DFT results

| Formula | Symmetry | System | observed | Theory | Remark | Result |
|---|---|---|---|---|---|---|
| WMo₃C₄ | P6₃/mmc | - | - | SCAN | - | density of states within about 0.4 eV of the Fermi level 0.324 states/eV per atom |
| B₅P₄Sb | Imm2 | - | - | PET-MAD-S 1.6 (machine-learned potential) | - | formation energy -0.27 eV/atom |
| SnSi₁₁ | R3 | +1.5% biaxial strain in the (0001) plane | - | DFT-HSE06 | - | calculated smallest direct gap 1.256 eV |
| In₂GaPSb₂ | P3m1 | - | - | DFT-PBEsol | - | volume 29.5 Å³/atom |
| TiSiO₄ (titanium orthosilicate) | C2 | +4.5% uniaxial strain along [001] | - | DFT-PBEsol | - | energy relative to the unstrained cell 7.822 meV/atom; uniaxial stress, positive in tension 4.098 GPa |
| TaNbSb₂O₁₀ | Pm | -1.5% biaxial strain in the (100) plane | - | DFT-PBEsol | - | volume 13.5 Å³/atom |
| HfZrV₂Si₄ | Pmm2 | at 10 GPa | - | DFT-PBE | - | density of states within about 0.2 eV of the Fermi level 0.484 states/eV per atom |
| Pb₃GeSe₄ | - | 2D sheet | - | HSE06@PBE | doubtful | ionization potential 4.24 eV |
| Ti₃MoRuCo | P4mm | +1% biaxial strain in the (001) plane, other dimensions held | - | RPBE | - | magnetic moment 0.07 μB/atom |
| GeSn₅N₈ | Pm | +3% biaxial strain in the (001) plane | - | MACE-MPA-0 (machine-learned potential) | - | volume 16.7 Å³/atom |
| HfZrTi₂Si₄ | Pm | +3.6% biaxial strain in the (001) plane | - | DFT-PBE | - | volume 17.1 Å³/atom |
| LaSc | P4/mmm | +2% biaxial strain in the (001) plane, other dimensions held | - | DFT-PBEsol | without LO-TO splitting | highest zone-center phonon 159 cm-1 |
| MnFe₂ | P-3m1 | -0.75% biaxial strain in the (10-10) plane | - | DFT-PBE | - | lattice constant c 2.412 Å; density 8.238 g/cm³; mean distance to the nearest neighbour 2.412 Å; shortest distance from Mn to its first shell of neighbours 2.412 Å; longest distance from Mn to its first shell of neighbours 2.463 Å; strain normal to the (10-10) plane 0.619 % |
| Sr₂RuTaO₆ | P4/mmm | +1.6% biaxial strain in the (001) plane | - | HSE03 | - | calculated band gap 0.00 eV |
| W₃MoO₁₂ | P4 | - | - | AM05 | doubtful: it includes the strain energy of another functional's geometry | formation energy -2.17 eV/atom |
| double perovskite BYNO | - | +1.5% uniaxial strain along [111] | unstrained Ba2YNbO6 (Fm-3m): volume 14.99 Å³/atom (diffraction) | DFT-PBE | - | volume 15.5 Å³/atom |
| CaCO₃ (calcium carbonate) | Pnma | +2.4% biaxial strain in the (001) plane | - | PBE+D3 | doubtful | hole mass (harmonic mean over directions) 2.671 m_e |
| ZrGeTe4 | Cmc21 | - | - | r2SCAN+rVV10 | - | calculated smallest direct gap 0.546 eV |
| HfPt₆Si₆ | P6/mmm | at 2.5 GPa | - | DFT-PBEsol | - | change in volume -1.234 % |
| NiPt | R-3m | +1.5% shear strain between [0001] and [11-20] | - | MEAM (force field) | - | energy relative to the unstrained cell 0.675 meV/atom; shear stress 1.092 GPa |
| TaNbSb2 | Imm2 | - | - | revTPSS | doubtful: it includes the strain energy of another functional's geometry | formation energy -0.14 eV/atom |
| GeZnO₂ | P4mm | - | - | rev-vdW-DF2 | - | formation energy -1.14 eV/atom |
| hcp Cd | P63/mmc | - | - | DFT-PBEsol | - | density of states within about 0.2 eV of the Fermi level 0.223 states/eV per atom; mean Fermi velocity 13.40 10⁵ m/s |
| rutile stannic oxide | - | +3% uniaxial strain along [001] | unstrained SnO2 (rutile, P42/mnm): highest zone-centre phonon 779.5 cm⁻¹ (powder, 80 K, Raman spectroscopy) | MACE-MPA-0 (machine-learned potential) | without LO-TO splitting | highest zone-center phonon 704 cm-1 |
| C (carbon) | - | 2D sheet, +1% uniaxial strain in its plane, at right angles to a shortest lattice vector | - | GFN1-xTB (tight binding) | doubtful: the k-mesh, or the interpolation on it, may be too coarse | energy relative to the unstrained cell 2.332 meV/atom; uniaxial stress, positive in tension 3.126 N/m |
| Sc₂InAl₂N₅ | Immm | -3% uniaxial strain along [100] | - | PET-OMat-S (machine-learned potential) | - | energy relative to the unstrained cell 12.53 meV/atom; uniaxial stress, positive in tension -12.74 GPa |
| Mg₂SiGeN₄ | Pc | +1.5% biaxial strain in the (010) plane, other dimensions held | - | DFT-PBEsol | - | mean in-plane stress, positive in tension 5.572 GPa |
| In₂GaAl₂P₅ | Cm | on the lattice of In2GaAl2As5 | - | PBE+D3(BJ) | - | calculated smallest direct gap 0.960 eV |
| SrGa₂H₂ | P-3m1 | on the lattice of BaGa2H2 | - | DFT-PBEsol | - | calculated band gap 0.00 eV |
| beta-NiGa | - | on the lattice of NiAl | - | DFT-r2SCAN | doubtful | elastic constant C11 218.7 GPa; elastic constant C44 98.49 GPa; Poisson's ratio (Hill average) 0.371 |
| TaC (tantalum monocarbide) | P6₃/mmc | - | - | DFT-PBE | - | density of states within about 0.2 eV of the Fermi level 0.436 states/eV per atom |
| cubic perovskite rubidium zinc fluoride | - | - | - | r2SCAN+D4 | without LO-TO splitting | highest zone-center phonon 381 cm-1 |